## PtAg$_{2}$ [I4/mmm]
GGA-PBEsol results
E$_{f}$: 0.01 eV atom⁻¹

## L12 NbCo3 [Pm-3m]
mBEEF results
mean atomic volume: 11.5 Å^3/atom

## Gd$_{3}$ScO [Pm$\bar{3}$m], at 6 GPa
HSE results
remark: not the ground state
lowest zone-centre optic mode frequency (negative when imaginary): 97.69 cm^-1

## FePb2 [I4/mcm]
HISS results
remark: doubtful
mean atomic volume: 23.8 Å^3/atom

## ordered Cs$_{0.5}$Na$_{0.5}$LiSe [P4mm]
r²SCAN results
E$_{f}$: -1.35 eV atom⁻¹

## Y$_{2}$PtAu [Amm2]
GGA-PBEsol results
mean atomic volume: 22.3 Å^3/atom

## PbGeSiN4 [Imma]
r²SCAN results
remark: doubtful
average lattice thermal conductivity at 300 K: 6.045 W/m·K

## ZrTaRu$_{2}$ [P4/mmm]
GGA-PBEsol results
lowest zone-centre optic mode frequency (negative when imaginary): 103.9 cm^-1

## ZrHf2SSe5 [P3m1]
r²SCAN+rVV10 results
remark: without LO-TO splitting
highest-frequency Γ mode without LO–TO splitting: 319 cm^-1

## K$_{3}$HCl$_{2}$ [P$\bar{3}$m1], +1.5% uniaxial strain along [11-20]
r²SCAN results
static dielectric constant: 5.8

## TiRhAl$_{2}$ [P4mm]
PET-OMat-S (machine-learned potential) results
remark: without LO-TO splitting
highest-frequency Γ mode without LO–TO splitting: 337 cm^-1

## ZnRuGa [Pmmm]
SOGGA results
lowest zone-centre optic mode frequency (negative when imaginary): 108.6 cm^-1

## ordered In$_{0.5}$Ga$_{0.5}$N [P3m1]
GW (G0W0@PBEsol) results
calculated lowest direct band-gap energy E$_{dir}$: 1.058 eV
measured: In0.5Ga0.5N (alloy, wurtzite, P63mc): band gap = 1.75 eV (film, 295 K, optical absorption)

## CaSn$_{2}$Se$_{3}$ [Immm], +0.75% shear strain between [001] and [010]
GGA-PBEsol results
strain-induced change in total energy: 0.080 meV atom⁻¹
σ$_{shear}$: 0.127 GPa

## FrPtCl5F [Cm]
r²SCAN results
remark: doubtful: the cell and its end members may not have kept one structure
alloy formation enthalpy from the R$\bar{3}$m parent compounds FrPtF$_{6}$ and FrPtCl$_{6}$: -7.257 meV atom⁻¹

## PdCoIn$_{2}$ [Fm$\bar{3}$m]
HSE results
lowest zone-centre optic mode frequency (negative when imaginary): 117.9 cm^-1

## Ti$_{2}$RuAl$_{3}$ [P3m1]
rSCAN results
E$_{f}$: -0.21 eV atom⁻¹

## CuBi$_{2}$VO$_{6}$ [C2/m]
HISS results
remark: doubtful: a missing or small moment may come from starting with too little spin, or none
mean atomic volume: 12.4 Å^3/atom

## Ni$_{2}$AuIn [P4/mmm]
AM05 results
remark: doubtful
average DOS within approximately ±0.2 eV of the Fermi level: 0.346 states/eV per atom
mean Fermi speed: 3.501 10⁵ m/s

## ferroelectric LiTaO$_{3}$, +1.6% biaxial strain in the (10-10) plane
r²SCAN results
c-axis length: 14.02 Å
crystallographic density D$_{x}$: 7.282 g/cm³
average nearest-neighbor distance: 1.937 Å
shortest O–neighbor distance in the first coordination shell: 1.904 Å
longest O bond length in the first coordination shell: 2.308 Å
relative change in the (10$\bar{1}$0) interplanar spacing: -0.854 %
measured: unstrained LiTaO3 (3m, R3c): density = 7.45 g/cm³ (single crystal); unstrained LiTaO3 (R3c): a = 5.154, c = 13.781 Å (298 K, melt Ta/Li ratio 0.95)

## Cd$_{7}$Se$_{3}$Te$_{4}$ [R3m]
r²SCAN results
E$_{f}$: -0.63 eV atom⁻¹

## Ca2Pt3Cu [R-3m]
PET-OMAD-S (machine-learned potential) results
lowest zone-centre optic mode frequency (negative when imaginary): 70.73 cm^-1

## TiZr$_{2}$V [F$\bar{4}$3m]
PBEsol+SOC results
total magnetic moment per atom: 0.40 Bohr magnetons per atom

## NbWCN [Amm2]
HSE results
average DOS within approximately ±0.2 eV of the Fermi level: 0.073 states/eV per atom

## Mo2CrS2Se4 [P3m1]
rVV10 results
remark: not the ground state; doubtful
E$_{f}$: -0.60 eV atom⁻¹

## YInV$_{2}$O$_{8}$ [I$\bar{4}$]
r²SCAN results
crystallographic density D$_{x}$: 5.278 g/cm³
average nearest-neighbor distance: 1.819 Å
cell length a: 4.965 Å
c-axis length: 11.07 Å
mean distance between the indium site and the 8 closest atoms: 2.303 Å

## SnMoS3Te [P3m1], at 4 GPa
HSEsol results
calculated bandgap: 0.00 eV

## WSe3 [Im-3]
r²SCAN results
crystallographic density D$_{x}$: 7.804 g/cm³
average nearest-neighbor distance: 2.482 Å
cell length a: 8.947 Å
mean distance between the selenium site and the 2 closest atoms: 2.482 Å

## ScSi$_{2}$ [I4$_{1}$/amd]
PET-OMat-S (machine-learned potential) results
mean atomic volume: 17.4 Å^3/atom
measured: ScSi2 (P6/mmm): volume = 15.02 Å³/atom (diffraction)

## ordered Cd$_{0.25}$Mg$_{0.75}$Se$_{0.25}$Te$_{0.75}$ [P3m1]
HSE results
lowest zone-centre optic mode frequency (negative when imaginary): 28.49 cm^-1

## GeSi$_{2}$ [I$\bar{4}$m2], +2.4% uniaxial strain along [001], other dimensions held
r²SCAN results
calculated lowest direct band-gap energy E$_{dir}$: 0.901 eV

## RbZn$_{4}$P$_{3}$ [R$\bar{3}$m]
PET-OMat-S+D3(BJ) (machine-learned potential) results
C$_{44}$: 26.42 GPa
ν$_{H}$: 0.264
polycrystalline longitudinal sound velocity: 4.617 km/s
polycrystalline shear wave velocity: 2.615 km/s
Debye temperature Θ$_{D}$ from the average sound velocity: 318.1 K